DFT results

Mg3ZnSe4 (space group Amm2) by DFT-r2SCAN => electron effective mass m* 0.19 m₀
Li2TiF6 (space group P-31m), +3.38% shear strain between [0001] and [1-100] by DFT-r2SCAN => calculated E_g^dir 5.298 eV
trigonal BaSrAg2Sb2 (space group #164) by DFT-r2SCAN (remark: without LO-TO splitting) => highest Γ-point phonon frequency 149 cm-1
trigonal V2Fe (space group #164), under 5 GPa by HISS => calculated energy band gap 0.00 eV
tetragonal Ru3Al5 (space group #99) by PET-OMat-S (machine-learned potential) => formation enthalpy -0.27 eV atom⁻¹
rhombohedral Ge3S2SeTe3 (space group #146) by rVV10 => frequency of the lowest Γ-point optical mode (negative values denote imaginary frequencies) -58.17 cm-1
La2SbTe (space group R-3m) by SG4 (remark: without LO-TO splitting) => highest Γ-point phonon frequency 155 cm-1
rhombohedral LaCuAuAg (space group #160) by DFT-r2SCAN => average volume per atom 21.7 Å^3/atom
rhombohedral Pb3Zn2Se2Te3 (space group #160) by LDA+U (remark: doubtful: the gap is so narrow that the bands may be inverted) => electron effective mass m* 0.43 m₀
AlSiCN (space group P3m1), at 2 GPa by DFT-HSE06 => calculated E_g^dir 5.512 eV
trigonal SrMoAsO6 (space group #149) by DFT-HSE06 => formation enthalpy -1.96 eV atom⁻¹
Pt3Pd (space group Pm-3m) by r2SCAN+SOC => average volume per atom 15.2 Å^3/atom
orthorhombic Zr2Nb2SnGe (space group #63) by DFT-PBEsol => average volume per atom 19.4 Å^3/atom
rhombohedral Ti2Ru3Bi2 (space group #160) by DFT-r2SCAN => hole conductivity effective mass (directional harmonic mean) 0.487 m₀
rhombohedral AuIrSe2 (space group #166) by DFT-r2SCAN => hole conductivity effective mass (directional harmonic mean) 0.669 m₀
trigonal KAu3S2 (space group #164) by DFT-r2SCAN => formation enthalpy -0.51 eV atom⁻¹
rhombohedral SbGa3P3As (space group #160) by HISS => average volume per atom 22.9 Å^3/atom
triclinic Zn2Ge2P2SbAs (space group #1) by DFT-HSE06 => a-axis length 5.690 Å, length of lattice vector b 5.713 Å, c lattice constant 6.845 Å, volumetric mass density 4.890 g/cm³, mean nearest-neighbour (NN) spacing 2.399 Å, shortest bond length from Zn to its first coordination sphere 2.372 Å
tetragonal AgAlGeO4 (space group #82) by DFT-PBEsol => elastic stiffness coefficient c33 91.85 GPa, elastic stiffness coefficient c44 29.55 GPa, Poisson's ratio from the Hill-averaged bulk and shear moduli 0.355, longitudinal sound velocity v_l (polycrystalline) 4.902 km/s, aggregate shear-wave velocity V_S 2.324 km/s, elastic-constant Debye temperature T_D 321.5 K
cubic AuZnGe (space group #216) by AM05 => formation enthalpy -0.09 eV atom⁻¹
hexagonal CsKPdGe2 (space group #187) by DFT-r2SCAN (remark: doubtful) => hole conductivity effective mass (directional harmonic mean) 0.486 m₀
orthorhombic TaNbCr4C4N2 (space group #44) by DFT (LDA) => DOS near E_F (about ±0.4 eV) 0.384 states/eV per atom
tetragonal Sc2HfVO (space group #123) by DFT-PBEsol (remark: not the ground state; without LO-TO splitting) => highest Γ-point phonon frequency 522 cm-1
cubic LiTaIrAl (space group #216) by DFT (LDA) => elastic stiffness coefficient c44 149.6 GPa, Poisson's ratio from the Hill-averaged bulk and shear moduli 0.270, longitudinal sound velocity v_l (polycrystalline) 5.332 km/s, aggregate shear-wave velocity V_S 2.995 km/s, elastic-constant Debye temperature T_D 412.5 K
M-fergusonite LuNbO4, uniaxially strained by +2.4% along [100], zero transverse strain by DFT-HSE06 => calculated energy band gap 5.31 eV
tetragonal LiHg2BSe4 (space group #82), under biaxial strain of +1.5% in the (001) plane by WC => energy relative to the unstrained structure 1.782 meV atom⁻¹, average in-plane stress (tensile positive) 0.889 GPa
tetragonal SrMg2ZnGa (space group #107) by PET-OMAD-S (machine-learned potential) => formation enthalpy -0.25 eV atom⁻¹
KHF2 (space group R-3m) by WC => average volume per atom 16.9 Å^3/atom; vs lab value: KHF2 (I4/mcm): volume = 13.68 Å³/atom (diffraction)
layered hexagonal MgMoN2, uniaxially strained by +1.6% along [11-20], zero transverse strain by DFT-PBEsol => energy relative to the unstrained structure 3.848 meV atom⁻¹, axial stress under uniaxial loading (tensile positive) 8.562 GPa
CdI2-type VI2 (space group #164), uniaxially strained by -3% along [1-100] by MACE-MPA-0+D3(BJ) (machine-learned potential) => energy relative to the unstrained structure 5.566 meV atom⁻¹, axial stress under uniaxial loading (tensile positive) -1.824 GPa
tetragonal PtPdSi4 (space group #123) by HISS (remark: without LO-TO splitting) => highest Γ-point phonon frequency 422 cm-1
CuInTe2 (space group Pmn21) by DFT-PBEsol => average volume per atom 29.7 Å^3/atom; vs lab value: CuInTe2 (I-42d): volume = 29.33 Å³/atom (diffraction)